Computed values

InAlP2 (P3m1) by DFT (PBEsol) → cell volume per atom 22.8 A^3/atom
monoclinic NaNiO₂, N substituting for O (NO), 5.56% N by DFT (PBEsol) → average DOS within approximately ±0.4 eV of the Fermi level 0.319 states/eV per atom, spin polarization near the Fermi level 66.71 %, net magnetic moment of the simulation cell (spin only) 7.988 μ_B, largest on-site spin moment 0.711 μ_B
orthorhombic AuCuIn₈(0 1 0) surface (#21), 6.1 Å film by PET-OMAD-S (machine-learned potential) → surface energy 0.47 J m⁻²
monoclinic TaTe₄W (#8), two-dimensional crystal, 1 layer by SevenNet-l3i5 (machine-learned potential) (remark: doubtful: it includes the strain energy of another functional's geometry) → formation energy -0.21 eV atom⁻¹
CdI2-type Se₂Sn, two-dimensional crystal, 1 layer by PBEsol+D3 → calculated electronic band gap 0.73 eV; vs observed: bulk Se2Sn (trigonal, P-3m1): band gap = 0.97 eV (indirect)
TiVO4 (Cmmm), neutral Ti vacancy, 24-atom cell, from the pure elements by RPBE (remark: doubtful: it includes the strain energy of another functional's geometry) → formation energy 7.36 eV
fluorite-type CoSi2 (Fm-3m) by SevenNet-0 (machine-learned potential) → cell volume per atom 12.9 A^3/atom; vs observed: volume = 12.87 Å³/atom (diffraction)
monoclinic AsBi₂SbSeTe₅ (#6) by DFT-LDA (remark: doubtful: the gap is so narrow that the bands may be crossed or inverted) → calculated electronic band gap 0.06 eV
Cd2SbPS6 (Cm), sheet, 2 layers by PBE+D3 → m_e* 0.21 m0
hexagonal La₂O₃(11-20) surface, 7.8 Å film by DFT (PBEsol) → calculated minimum direct energy gap 2.887 eV; vs observed: La2O3 (C-form, Ia-3): optical gap = 5.6 eV (film, onset of strong absorption, UV absorption edge)
monoclinic B₄N₃P(0 1 0) surface (#8), 4.1 Å film by DFT (PBEsol) (remark: doubtful: it includes the strain energy of another functional's geometry) → surface energy 1.74 J m⁻²
GeSi2C2Sn (P3m1), (11-20) surface, 7.0 Å film by DFT (PBEsol) → electron affinity χ 4.31 eV
orthorhombic BaCaO₆Zr₂(1 0 0) surface (#44), 5.8 Å film by DFT (PBEsol) → mean distance to the closest neighbouring atom 2.066 Å, z_max − z_min of the slab's atomic positions 4.640 Å, shortest nearest-neighbor distance 1.927 Å
monoclinic ordered SnS₀.₇₅Se₁.₂₅ (#6) by PET-OMAD-S+D3(BJ) (machine-learned potential) → softest optical mode frequency at q = 0 (negative if unstable) 43.70 cm^-1
simple cubic Ge, neutral N in an interstitial position (Nᵢ), 32-atom cell by DFT (PBE) → average DOS within approximately ±0.4 eV of the Fermi level 0.492 states/eV per atom
SnGeSe4 (P-3m1) by rev-vdW-DF2 → lattice parameter a 3.761 Å, c-axis length 11.93 Å